Calculated properties

## orthorhombic Sr₃Ni₇N₄ (strontium nickel nitride) [Immm, No. 71]
DFT (r2SCAN) results
maximum local magnetic moment: 0.53 μ_B
net magnetization: 0.00 T
absolute spin polarisation at the Fermi level: 0.00 %
energy of the lowest non-ferromagnetic order relative to the ferromagnetic state: -9 meV per magnetic atom

## cubic Hf₂Mn intermetallic [Fd3̄m, No. 227]
DFT (r2SCAN) results
maximum local magnetic moment: 3.02 μ_B
net magnetization: 0.00 T
absolute spin polarisation at the Fermi level: 0.00 %
energy of the lowest non-ferromagnetic order relative to the ferromagnetic state: -119 meV per magnetic atom

## Fe13Pt3 [Pm-3m]
DFT (r2SCAN) results
maximum local magnetic moment: 3.08 μ_B
net magnetization: 2.24 T
absolute spin polarisation at the Fermi level: 42 %
energy of the lowest non-ferromagnetic order relative to the ferromagnetic state: 119.5 meV per magnetic atom

## cubic MnNi₇ intermetallic [Fm3̄m, No. 225]
DFT (r2SCAN) results
maximum local magnetic moment: 3.51 μ_B
net magnetization: 1.15 T
absolute spin polarisation at the Fermi level: 67 %
energy of the lowest non-ferromagnetic order relative to the ferromagnetic state: 87 meV per magnetic atom

## Rb8Co3O8 [I-4]
DFT (r2SCAN) results
remark: the magnetic order is undecided
maximum local magnetic moment: 2.62 μ_B
net magnetization: 0.32 T
energy of the lowest non-ferromagnetic order relative to the ferromagnetic state: 0.0 meV per magnetic atom

## monoclinic HfV₃O₉ (hafnium vanadium oxide) [C2, No. 5]
r²SCAN+U results
remark: the magnetic order is undecided
maximum local magnetic moment: 0.67 μ_B
net magnetization: 0.07 T
energy of the lowest non-ferromagnetic order relative to the ferromagnetic state: 0.0 meV per magnetic atom

## tetragonal CaMn₄Al₈ intermetallic [I4/mmm, No. 139]
DFT-PBEsol results
maximum local magnetic moment: 1.46 μ_B
net magnetization: 0.00 T
absolute spin polarisation at the Fermi level: 0.00 %
energy of the lowest non-ferromagnetic order relative to the ferromagnetic state: -62 meV per magnetic atom

## rhombohedral CaGdO₂ (calcium gadolinium oxide) [R3̄m, No. 166]
DFT (r2SCAN) results
maximum local magnetic moment: 6.95 μ_B
net magnetization: 0.00 T
absolute spin polarisation at the Fermi level: 0.00 %
energy of the lowest non-ferromagnetic order relative to the ferromagnetic state: -25 meV per magnetic atom

## orthorhombic Co₂RhS₄ (cobalt rhodium sulfide) [Imma, No. 74]
DFT (r2SCAN) results
maximum local magnetic moment: 2.07 μ_B
net magnetization: 0.00 T
energy of the lowest non-ferromagnetic order relative to the ferromagnetic state: -107 meV per magnetic atom

## hexagonal Zn₂Mn₃O₈ (zinc manganese oxide) [P6₃mc, No. 186]
r²SCAN+U results
maximum local magnetic moment: 2.62 μ_B
net magnetization: 0.79 T
energy of the lowest non-ferromagnetic order relative to the ferromagnetic state: 1 meV per magnetic atom

## Ti5Nb3 [Pmm2]
DFT (r2SCAN) results
maximum local magnetic moment: 0.92 μ_B
net magnetization: 0.00 T
absolute spin polarisation at the Fermi level: 0.00 %
energy of the lowest non-ferromagnetic order relative to the ferromagnetic state: -48 meV per magnetic atom

## O'3-NaNiO₂
DFT (r2SCAN) results
remark: the magnetic order is undecided
maximum local magnetic moment: 0.84 μ_B
net magnetization: 0.30 T
energy of the lowest non-ferromagnetic order relative to the ferromagnetic state: 0.0 meV per magnetic atom
expt.: ordered moment = 1 μB (monoclinic Jahn-Teller distorted layered structure, powder, for Ni, neutron diffraction)

## hexagonal TiPtAl intermetallic [P6₃/mmc, No. 194]
DFT (r2SCAN) results
maximum local magnetic moment: 0.40 μ_B
net magnetization: 0.00 T
absolute spin polarisation at the Fermi level: 0.00 %
energy of the lowest non-ferromagnetic order relative to the ferromagnetic state: -5 meV per magnetic atom

## Na2Mn3O7 [P-1]
DFT (r2SCAN) results
maximum local magnetic moment: 2.41 μ_B
net magnetization: 0.00 T
energy of the lowest non-ferromagnetic order relative to the ferromagnetic state: -13 meV per magnetic atom

## SrCuF4 [I4/mcm]
r²SCAN+U results
maximum local magnetic moment: 0.79 μ_B
net magnetization: 0.00 T
energy of the lowest non-ferromagnetic order relative to the ferromagnetic state: -1 meV per magnetic atom

## tetragonal Gd₂CoAl₄Sn₂ intermetallic [I4/mmm, No. 139]
DFT (r2SCAN) results
maximum local magnetic moment: 7.14 μ_B
net magnetization: 0.00 T
absolute spin polarisation at the Fermi level: 0.00 %
energy of the lowest non-ferromagnetic order relative to the ferromagnetic state: -20 meV per magnetic atom

## monoclinic VO(SeO₃) [P2₁/c, No. 14]
r²SCAN+U results
remark: the magnetic order is undecided
maximum local magnetic moment: 0.72 μ_B
net magnetization: 0.15 T
energy of the lowest non-ferromagnetic order relative to the ferromagnetic state: -1 meV per magnetic atom

## trigonal BaAg₂MnV₂O₈ [P3̄, No. 147]
r²SCAN+U results
remark: the magnetic order is undecided
maximum local magnetic moment: 4.18 μ_B
net magnetization: 0.30 T
energy of the lowest non-ferromagnetic order relative to the ferromagnetic state: 0.0 meV per magnetic atom

## Ti2VPd [Fm-3m]
DFT (r2SCAN) results
maximum local magnetic moment: 1.77 μ_B
net magnetization: 0.23 T
absolute spin polarisation at the Fermi level: 36 %
energy of the lowest non-ferromagnetic order relative to the ferromagnetic state: 95 meV per magnetic atom

## orthorhombic Tb₄ZnSi₃ (terbium zinc silicide) [Pmm2, No. 25]
DFT (r2SCAN) results
remark: 4f moments left out; the magnetic order is undecided
maximum local magnetic moment: 0.13 μ_B
net magnetization: 0.07 T
absolute spin polarisation at the Fermi level: 24 %

## rhombohedral Co₄Ga₃Ge (cobalt gallium germanide) [R3, No. 146]
DFT (r2SCAN) results
maximum local magnetic moment: 0.98 μ_B
net magnetization: 0.38 T
absolute spin polarisation at the Fermi level: 72 %
energy of the lowest non-ferromagnetic order relative to the ferromagnetic state: 14 meV per magnetic atom

## rhombohedral Fe₆CoAl intermetallic [R3̄m, No. 166]
DFT (r2SCAN) results
maximum local magnetic moment: 2.83 μ_B
net magnetization: 2.11 T
absolute spin polarisation at the Fermi level: 34 %
energy of the lowest non-ferromagnetic order relative to the ferromagnetic state: 163 meV per magnetic atom

## Mn3(AsO4)2 [P21/c]
r²SCAN+U results
maximum local magnetic moment: 4.28 μ_B
net magnetization: 0.00 T
energy of the lowest non-ferromagnetic order relative to the ferromagnetic state: -15 meV per magnetic atom

## Cr2Rh2C [R-3m]
DFT (r2SCAN) results
maximum local magnetic moment: 1.02 μ_B
net magnetization: 0.00 T
absolute spin polarisation at the Fermi level: 0.00 %
energy of the lowest non-ferromagnetic order relative to the ferromagnetic state: -38 meV per magnetic atom